Benchmark for C2H2KN5O2 (P21/c)

### Volume
| source | value | notes |
|---|---|---|
| r2SCAN+rVV10 | 11.91 Å³/atom | calculated |
| measured | 12.62 Å³/atom | 293 K, diffraction |